## K3YBi2 in P63mc
r2SCAN+rVV10 results
magnetization M: 0.0 μB/atom

## NaDyPb₂ in No. 123
DFT (r2SCAN) results
mean atomic volume: 27 A^3/atom

## Hg₃GaOF₇ in No. 156
an optimally tuned hybrid with spin-orbit coupling results
computed energy gap: 3.4 eV

## Cs₂HgCl₄ in No. 14
r2SCAN+rVV10 results
density: 4.20 g/cc
decomposition energy (negative if stable): 16 meV/atom
atomization energy per atom: 2.81 eV atom⁻¹

## Zr₂TiMoGe₂ in No. 71
anisotropic Eliashberg theory in PBEsol results
superconducting critical temperature T_c (anisotropic Migdal–Eliashberg): 0.0 K

## Tl₄V₂O₇ in No. 164
r2SCAN+rVV10 results
mean atomic volume: 18 A^3/atom
lab value: volume 18.17 Å³/atom (293 K, diffraction)

## Sr₃Sn₃Bi in No. 63
r2SCAN+rVV10 results
magnetization M: 0.0 μB/atom

## RbScO₂ in No. 194
DFT (r2SCAN) results
high-frequency dielectric constant ε_∞: 3.76
lowest optic-mode frequency ω_opt,min: 70 cm⁻¹
highest Γ-point phonon frequency including LO–TO splitting: 601 cm⁻¹
maximum refractive index n over all polarization directions: 1.98
largest principal component of the Born dynamical charge on scandium: 4.22 e

## Li₄Be₂AlGe in No. 187
DFT (r2SCAN) results
mean atomic volume: 15 A^3/atom

## RhTl₂ in No. 140
DFT-PBE results
enthalpy of formation: 0.0 eV atom⁻¹

## PrNi₅ in No. 191
DFT (r2SCAN) results
enthalpy of formation: -0.2 eV atom⁻¹
lab value: formation enthalpy -160.6 kJ/mol (CaCu5 type)

## CaSnAs in No. 129
phonons alone in PBEsol, at 300 K results
300 K mean free path of conduction electrons: 9.7 nm